First-principles data

formula & space group & case & functional & remark & calculated Eg^dir [eV] & experiment \\
\hline
delafossite AgInO2 & - & ε_biax = +1% in the (0001) plane, all other strains zero & PBEsol & - & 0.984 & unstrained AgInO2 (3-layer polytype, R-3m): smallest direct gap = 3.0 eV (powder, diffuse reflectance) \\
cristobalite-type BPO4 & #82 & external pressure of 16 GPa & PBEsol & - & 8.399 & - \\
NaH & #225 & external pressure of 3 GPa & PBE0@PBE & - & 6.785 & - \\
3C-SiC & #216 & external pressure of 5 GPa & GW (G₀W₀@PBEsol) & - & 5.649 & SiC (3C, F-43m) at ambient pressure: smallest direct gap = 6.0 eV (298 K) \\
ordered Si0.5Sn0.5 & #187 & - & GW (G₀W₀@PBE) & doubtful: the step to a band edge, which was taken from another method's bands, may not hold here & 0.522 & - \\
BeZnS2 & #156 & +1% [0001] uniaxial strain & GW (G₀W₀@PBE) & - & 4.496 & - \\
rutile SnO2 & #136 & biaxial ε∥ = +3%, (001) plane & mBJ & - & 2.611 & unstrained SnO2 (rutile, P42/mnm): band gap = 3.8 eV (powder, UV-vis-NIR diffuse reflectance) \\
zinc-blende InP & - & external pressure of 2 GPa & PBE & - & 0.830 & InP (sphalerite, F-43m) at ambient pressure: band gap = 1.35 eV (at Γ) \\
ScAlN2 & P4/nmm & +2.4% biaxial strain in the (001) plane & PBEsol & - & 0.164 & - \\
rock-salt CaS & - & biaxial ε∥ = +1.6%, (111) plane & PBE+D3 & - & 3.107 & unstrained CaS (NaCl structure, Fm-3m): smallest direct gap = 5.34 eV (2 K, at X) \\
zinc-blende BN & - & - & HSE06 & - & 10.61 & BN (hexagonal (h-BN), P63/mmc): smallest direct gap = 6.4 eV (film, 300 K, photocurrent spectroscopy) \\
zinc-blende GaAs & F-43m & -3% biaxial strain in the (111) plane & GW (G₀W₀@LDA) & - & 1.132 & unstrained GaAs (sphalerite, F-43m): band gap = 1.43 eV (at Γ) \\
rock-salt SrS & Fm-3m & -1.5% biaxial strain in the (001) plane & HSE06@PBE & - & 3.906 & unstrained SrS (NaCl structure, Fm-3m): smallest direct gap = 4.83 eV (2 K, at X) \\
ordered Ga0.25Sc0.25In0.5N & #119 & - & r2SCAN & - & 1.045 & - \\
NaCl-type SrO & - & biaxial ε∥ = +0.75%, (001) plane & HSE06@PBE & - & 5.079 & unstrained SrO (NaCl type, Fm-3m): smallest direct gap = 5.79 eV (single crystal, 2 K, direct gap at X point) \\
α-BeSO4 & - & biaxial ε∥ = -1.2%, (001) plane & GLLB-SC & - & 11.50 & - \\